Calculated properties

* tetragonal BaMnSb2 in I4/mmm, +1.2% biaxial strain in the (100) plane: LDA net magnetic moment μ 0.0 μB per atom
* B2 NiMn in Pm-3m: LDA net magnetic moment μ 2.2 μB per atom
* nickel: PBE net magnetic moment μ 0.6 μB per atom; vs observed: saturation moment per atom 0.61 μB (fcc)
* FeRu in Pm-3m: AM05 net magnetic moment μ 1.4 μB per atom
* HfVSe4, 2D sheet, +1% uniaxial strain along a shortest lattice vector: PBE net magnetic moment μ 0.2 μB per atom
* monoclinic Sr2HfRuO6 in C2/m, -0.5% biaxial strain in the (100) plane: PBE net magnetic moment μ 0.2 μB per atom
* tetragonal Sr2TiRuO6 in P4/mmm, +1.2% biaxial strain in the (100) plane: PBEsol net magnetic moment μ 0.1 μB per atom
* gamma-nickel orthosilicate, +1.2% biaxial strain in the (111) plane: AM05 net magnetic moment μ 0.6 μB per atom
* monoclinic NiFe in C2/m, +1.5% biaxial strain in the (100) plane, other dimensions held: LDA net magnetic moment μ 1.6 μB per atom; vs observed: unstrained Fe0.5Ni0.5 (alloy, Fm-3m): saturation moment per atom 1.56 μB (single crystal, 300 K, disordered, volume magnetization)
* orthorhombic SrFePd3C in Pnma: PBE net magnetic moment μ 0.0 μB per atom
* tetragonal AgV2Sb3 in P-4m2: r2SCAN net magnetic moment μ 0.4 μB per atom
* tetragonal Fe2Co3Ni3 in P4mm, +4.5% biaxial strain in the (110) plane, other dimensions held: PBEsol net magnetic moment μ 1.5 μB per atom
* tetragonal FePtCo6 in P4/mmm: PBEsol net magnetic moment μ 1.6 μB per atom
* trigonal Mn2Ni2W2O9 in P-3c1: r2SCAN net magnetic moment μ 0.8 μB per atom
* orthorhombic Zr2Mn3Si in Ama2: PBE net magnetic moment μ 0.0 μB per atom
* FeCoPtNi in Pmmm: PBE net magnetic moment μ 1.4 μB per atom; vs observed: Fe0.25Co0.25Ni0.25Pt0.25 (alloy, Fm-3m): saturation moment per atom 1.464 μB (magnetization isotherm at 50 K)